compound  space group  system  theory  calculated band gap [eV]  experiment
ordered Pd₄Te₀.₅Se₀.₅  C2  +2% biaxial strain in the (001) plane, other dimensions held  HSE03  0.00  -
FePb4  P4/mcc  -  HSE03  0.00  -
C4H6N2O2Ge  Pmmn  -  HSE06+D3  6.65  -
CsKTeSe  P3m1  +1.2% uniaxial strain along [11-20]  WC  0.63  -
ScPb2TaO6  P4/mcc  -  AM05  2.10  -
LaAs₂O₄I  P4/mmm  -  HSE06 hybrid DFT  0.00  -
CdZnSSe  P63mc  -  HSE06 hybrid DFT  2.24  Cd0.5Zn0.5S0.5Se0.5 (wurtzite, P63mc): band gap = 2.45 eV (film, 300 K, optical transmission)
La₃LuSc₂O₉  P3m1  -  B3PW91  4.77  -
In₄N₂PSb  Amm2  -  HSE06 hybrid DFT  0.00  -
Sb2AsTe  C2/m  -  r2SCAN-L  0.00  -
PbBi₂O₆  P3̄1m  -  r2SCAN+rVV10  0.68  optical gap = 1.92 eV (PbSb2O6 type, diffuse reflectance)
GeSeTe  -  sheet, -1% biaxial strain in its plane  r2SCAN meta-GGA  0.00  -